Computed values

| Compound | Symmetry | System | Functional | Remark | Result | experiment |
|---|---|---|---|---|---|---|
| CoNi7 | Cmmm | - | r²SCAN | doubtful: the run may have ended in a false, metastable or unconverged electronic or spin state | electron spin polarization in an energy window around EF -67.08 %; max. Γ phonon freq. (computed cell) 305.8 cm⁻¹; maximum atom-resolved spin moment 2.067 Bohr magnetons | - |
| brownmillerite Sr2In2O5 | No. 46 | +1.6% uniaxial strain along [100], other dimensions held | PBEsol | doubtful | total (electronic + ionic) dielectric constant 15 | - |
| monoclinic As3 P1 Sr6 | No. 8 | - | PBEsol | - | mean atomic volume 31 Å3/atom | - |
| orthorhombic BaSi2 | Pnma | -1.6% biaxial strain in the (010) plane | PBEsol | without LO-TO splitting | highest optical phonon frequency at Γ 490 cm⁻¹ | BaSi2 (orthorhombic, Pnma): highest zone-centre phonon = 486 cm⁻¹ (film, Raman microscopy) |